{"formula": "NbTiCN", "sg": "#156", "case": "Mo_{Ti} defect, 1/9 substitution", "xc": "LDA", "length of lattice vector a [Å]": 2.983, "unit cell dimension c [Å]": 5.209, "avg. dopant–NN distance (6 neighbors) [Å]": 2.132, "relative change in volume per atom [%]": 0.069}
{"formula": "V2Ti3Si3", "sg": "#193", "xc": "r2SCAN", "length of lattice vector a [Å]": 7.314, "unit cell dimension c [Å]": 4.925, "D_calc [g/cm^3]": 4.800, "⟨dNN⟩ [Å]": 2.529, "mean nearest-neighbour (NN) distance of vanadium for a coordination number of 8 [Å]": 2.530}
{"formula": "La2SrS2Se2", "sg": "#9", "case": "P_{S} defect (site 1 of 2), with 12.5% phosphorus", "xc": "PBEsol", "length of lattice vector a [Å]": 8.894, "lattice constant b [Å]": 12.53, "unit cell dimension c [Å]": 7.662, "avg. dopant–NN distance (9 neighbors) [Å]": 3.136, "relative change in volume per atom [%]": 0.260}
{"formula": "Zn2MgS3", "sg": "#160", "case": "Al_{Zn} defect (site 3 of 4), 1/16 substitution", "xc": "PBE", "length of lattice vector a [Å]": 3.927, "unit cell dimension c [Å]": 57.49, "avg. dopant–NN distance (4 neighbors) [Å]": 2.325, "relative change in volume per atom [%]": 0.944}
{"formula": "PbSiGe2", "sg": "R3m", "xc": "PBE", "length of lattice vector a [Å]": 4.227, "unit cell dimension c [Å]": 21.11}
{"formula": "ordered Mg0.25Zn0.75O", "sg": "#121", "case": "Ni_{Zn} defect (site 1 of 2), 1/12 substitution", "xc": "PBEsol", "length of lattice vector a [Å]": 4.570, "unit cell dimension c [Å]": 9.019, "avg. dopant–NN distance (4 neighbors) [Å]": 1.946, "relative change in volume per atom [%]": -0.177}
{"formula": "CdO", "sg": "#131", "xc": "PBE", "length of lattice vector a [Å]": 3.356, "unit cell dimension c [Å]": 5.915, "D_calc [g/cm^3]": 6.402, "⟨dNN⟩ [Å]": 2.237, "mean nearest-neighbour (NN) distance of cadmium for a coordination number of 4 [Å]": 2.237, "lab value": "CdO (Fm-3m): density = 8.15 g/cm³ (293 K, crystalline)"}
{"formula": "MoNbCN", "sg": "#156", "xc": "PBEsol", "length of lattice vector a [Å]": 2.903, "unit cell dimension c [Å]": 5.742}
{"formula": "ordered BaZr0.5Ti0.5O3", "sg": "#225", "xc": "PBE", "length of lattice vector a [Å]": 8.242, "D_calc [g/cm^3]": 6.048, "⟨dNN⟩ [Å]": 2.197, "mean nearest-neighbour (NN) distance of barium for a coordination number of 12 [Å]": 2.914}
{"formula": "ordered Si0.5Ge0.125Sn0.375", "sg": "#6", "xc": "PBE", "length of lattice vector a [Å]": 7.294, "lattice constant b [Å]": 4.199, "unit cell dimension c [Å]": 7.305, "D_calc [g/cm^3]": 4.278, "⟨dNN⟩ [Å]": 2.501, "mean nearest-neighbour (NN) distance of germanium for a coordination number of 4 [Å]": 2.567}
{"formula": "AlLa3", "sg": "#221", "xc": "PBEsol", "length of lattice vector a [Å]": 4.882, "lab value": "a = 5.053 Å (single crystal, 100 K, single-crystal X-ray diffraction)"}
{"formula": "ordered Cd0.2Zn0.8S0.8Se0.2", "sg": "#8", "xc": "PBE", "length of lattice vector a [Å]": 6.817, "lattice constant b [Å]": 3.936, "unit cell dimension c [Å]": 16.49}
{"formula": "BiIn2Pd2", "sg": "#156", "case": "Pb_{In} defect (site 4 of 4), with 8.33% lead", "xc": "r2SCAN", "length of lattice vector a [Å]": 4.617, "unit cell dimension c [Å]": 11.97, "avg. dopant–NN distance (6 neighbors) [Å]": 2.875, "relative change in volume per atom [%]": 1.090}
{"formula": "ordered HfS1.5Se0.5", "sg": "#156", "case": "Lu_{Hf} defect (next to 6 S), 1/8 substitution", "xc": "r2SCAN+D3(BJ)", "length of lattice vector a [Å]": 3.682, "unit cell dimension c [Å]": 11.73, "avg. dopant–NN distance (6 neighbors) [Å]": 2.629, "relative change in volume per atom [%]": -0.427}
{"formula": "TiO2", "sg": "#74", "case": "Sb_{Ti} defect, (100)-oriented, in-plane biaxial strain of +3%, 1 of 10 sites doped", "xc": "PBEsol", "length of lattice vector a [Å]": 3.728, "lattice constant b [Å]": 3.886, "unit cell dimension c [Å]": 9.839, "avg. dopant–NN distance (6 neighbors) [Å]": 1.995, "relative change in volume per atom [%]": 1.458}
{"formula": "Zr2CN", "sg": "#123", "case": "O_{N} defect, 1/8 substitution", "xc": "PBEsol", "length of lattice vector a [Å]": 3.263, "unit cell dimension c [Å]": 4.605, "avg. dopant–NN distance (6 neighbors) [Å]": 2.369, "relative change in volume per atom [%]": 0.053}